Computed values

* EuIr$_2$Si$_2$ (I4/mmm, No. 139): SevenNet-l3i5 (machine-learned potential) ΔH$_f$ -1.0 eV/atom
* ordered LaNiSb$_{0.5}$P$_{0.5}$ (P-6m2, No. 187): WC density of electronic states g(E) within roughly 0.4 eV on either side of the Fermi level 0.625 states/eV per atom
* Fe5CoPt4 (Pmmm), (110) surface, 4.3 Å film: PBEsol magnetic moment per atom 1.9 μB per atom
* YPb$_3$ (Pm-3m, No. 221): PBEsol mean atomic volume 28 Å³ per atom; vs observed: volume 28.05 Å³/atom (diffraction)
* ordered In$_{0.125}$Ga$_{0.75}$Al$_{0.125}$Sb (P1, No. 1), neutral missing antimony atom (site 7 of 8), 32-site supercell, all Δμ = 0 relative to the elemental phases: PBEsol energy of formation 2.7 eV
* GeSi$_3$C$_3$Sn(010) surface (Amm2, No. 38), t$_{film}$ = 13.8 Å: HISS (remark: doubtful) density of electronic states g(E) within roughly 0.2 eV on either side of the Fermi level 0.238 states/eV per atom
* Ti$_3$RuZn$_2$, (101) film, ~9 Å slab cut parallel to {310} of the cubic parent structure, with Nb occupying the outermost Ti sites: WC magnetic moment per atom 0.1 μB per atom
* BeCN$_2$(100) surface (I-4m2, No. 119), t$_{film}$ = 5.9 Å: HSE06 calculated E$_g$ (direct) 5.581 eV
* Hg$_3$As$_2$Cl$_2$ (P-1, No. 2): CAM-B3LYP calculated largest spacing between adjacent energy levels near the Fermi level 4.184 eV, calculated occupied-unoccupied gap 4.184 eV
* Y$_2$Cu$_2$O$_5$ (C2/m, No. 12): PBEsol bulk modulus B$_0$ 144 GPa
* CdHgTe2 (Pnma): Stillinger-Weber (force field) mean atomic volume 42 Å³ per atom
* Sc2InHf2N5 (C2/m), neutral N vacancy (next to 3 Hf and 3 Sc), 30-atom cell, from the pure elements: PBEsol energy of formation 4.3 eV
* Pb$_4$SnS$_4$Se (Cm, No. 8): PBEsol G$_{VRH}$ 31.58 GPa, VRH Young's modulus 80.17 GPa, ν$_{VRH}$ 0.269, polycrystalline longitudinal sound velocity 3.668 km s⁻¹, v$_t$ (polycrystal) 2.061 km s⁻¹, Debye temperature Θ$_D$ from the average sound velocity 231.1 K
* Ti2Al3 (P4/m), (110) surface, 13.3 Å film: HSE06 work function Φ 3.7 eV
* Ag$_4$Hg$_2$Ge$_2$PS$_7$ (C2, No. 5), intermediate pair configuration: r²SCAN pairwise interaction energy ΔE$_{int}$ (positive = repulsive) -0.002 eV
* MgHfN$_2$ (Fdd2, No. 43): HSE06+BSE optical reflectivity at a wavelength of 589 nm 17.67 %, optical constant n at 589 nm 2.450
* Ag5Cu3 (Pmm2), Au substituting for Cu (site 2 of 2), 1 in 12: PET-OMat-S (machine-learned potential) substitution energy -0.2 eV
* Al4 Ir1 Ni1 Ru4 (P4mm), neutral nickel-on-iridium antisite defect (Ni<sub>Ir</sub>), 40-atom host supercell: r²SCAN mean radial displacement of the defect's first coordination shell (positive outward) -0.072 angstrom, maximum displacement of a host atom from its unrelaxed position 0.247 angstrom
* LaNiO3 (C2/c), (010) surface, 5.4 Å film: HSE06 magnetic moment per atom 0.2 μB per atom
* GdNiAl(10-10) surface (P-62m, No. 189), t$_{film}$ = 11.8 Å: r²SCAN work function Φ 3.0 eV
* Ba$_2$F$_2$BrI (P4mm, No. 99): HSE06 calculated largest spacing between adjacent energy levels near the Fermi level 5.481 eV, calculated occupied-unoccupied gap 5.481 eV
* Ag2Cu7 (P-31m), (11-20) surface, 4.6 Å film: r2SCAN+D3(BJ)-ATM work function Φ 4.5 eV
* Hf$_4$SnSe$_{10}$ (C2/m, No. 12), neutral missing selenium atom (site 3 of 5), 30-site supercell, all Δμ = 0 relative to the elemental phases: rev-vdW-DF2 (remark: doubtful: it includes the strain energy of another functional's geometry) energy of formation 2.7 eV
* RbSbO$_2$(001) surface (C2/c, No. 15), t$_{film}$ = 7.0 Å: BEEF-vdW (remark: doubtful: it includes the strain energy of another functional's geometry) E$_{surf}$ 0.3 J/m^2
* W$_5$Ag$_2$(110) surface (C2/m, No. 12), t$_{film}$ = 13.1 Å: HSE06 work function Φ 4.6 eV
* ordered In$_{0.6}$Ga$_{0.4}$P$_{0.2}$As$_{0.8}$(010) surface (Cm, No. 8), t$_{film}$ = 4.2 Å: SevenNet-l3i5 (machine-learned potential) E$_{surf}$ 0.4 J/m^2
* Ca$_4$PbTe$_5$(001) surface (I4/mmm, No. 139), t$_{film}$ = 15.8 Å: PBEsol ionization energy 4.3 eV
* ZrPdAs (P63/mmc), Ag substituting for Pd, 1 in 12: BEEF-vdW substitution energy 1.6 eV
* MgHf$_4$N$_5$(110) surface (I4/m, No. 87), t$_{film}$ = 10.0 Å: v2-sregTM calculated band gap E$_g$ 0.0 eV
* InAlO3, (100) film, about 10 Å thick (on the ordered crystal's own axes), with S for the outermost O: HSE06 calculated band gap E$_g$ 2.8 eV
* Rb$_2$LiRhH$_6$ (P-3m1, No. 164), neutral missing rhodium atom, supercell of 60 atoms: r²SCAN mean radial displacement of the defect's first coordination shell (positive outward) 0.106 angstrom, maximum displacement of a host atom from its unrelaxed position 0.202 angstrom
* InGaBSb3 (Imm2), (100) surface, 4.1 Å film: HSE06 electron affinity 3.8 eV